We ran optB86b-vdW on TaCl3 (C2/m) and found that its a is 6.138 Å, its b-axis lattice constant is 9.807 Å, its unit-cell parameter c is 6.364 Å and its β angle is 106.45 degrees.
We ran r²SCAN0 on β-Na2S2 (P63/mmc) and found that its a is 4.450 Å and its unit-cell parameter c is 10.220 Å. Measurements on it find a = 4.494, c = 10.228 Å (β, Li2O2 type, X-ray diffraction).
When LuAg2 (I4/mmm) is calculated with r²SCAN+D3, the a is 3.605 Å and the unit-cell parameter c is 9.062 Å. In the lab, it shows a = 3.628, c = 9.113 Å (MoSi2 type).
When GdFe3(BO3)4 (R32) is calculated with vdW-DF3-opt2, the a is 9.598 Å and the unit-cell parameter c is 7.575 Å. As measured, GdFe3(BO3)4 (R32) has a = 9.52, c = 7.544 Å (297 K, diffraction).
We ran MS2 on delafossite CuGaO2 (R-3m) and found that its a is 2.971 Å and its unit-cell parameter c is 17.158 Å. Experimentally, it has a = 2.977, c = 17.171 Å (delafossite).
We ran vdW-DF3-opt2 on V5Si3 (I4/mcm) and found that its a is 9.354 Å and its unit-cell parameter c is 4.701 Å. Experimentally, it has a = 9.429, c = 4.757 Å.
When CsBiGeS4 (P21/c) is calculated with rVV10, the a is 6.657 Å, the b-axis lattice constant is 6.902 Å, the unit-cell parameter c is 19.116 Å and the β angle is 112.47 degrees.
We ran SCAN on PbVO2(SeO3)F (Pbca) and found that its a is 8.139 Å, its b-axis lattice constant is 12.918 Å and its unit-cell parameter c is 9.820 Å. Experimentally, it has a = 8.147, b = 13.026, c = 9.812 Å (293 K, diffraction, on the paper's own axes).
When rock salt NaF is calculated with revPBE, the a is 4.802 Å. In experiments on NaF (Fm-3m), a = 4.634 Å (fcc, 299 K).
When hexagonal Pd2Ge is calculated with optB86b-vdW, the a is 6.761 Å and the unit-cell parameter c is 3.420 Å. Experiment gives it a = 6.712, c = 3.408 Å (Fe2P type).
We ran RPBE on Rb2Zn3(SeO3)4 (P21/c) and found that its a is 14.548 Å, its b-axis lattice constant is 7.753 Å, its unit-cell parameter c is 15.549 Å and its β angle is 95.12 degrees.
When Zn3P2S8 (P-4n2) is calculated with HSE06 hybrid DFT, the a is 7.908 Å and the unit-cell parameter c is 9.109 Å. Measurements on it find a = 7.823, c = 9.053 Å (diffraction).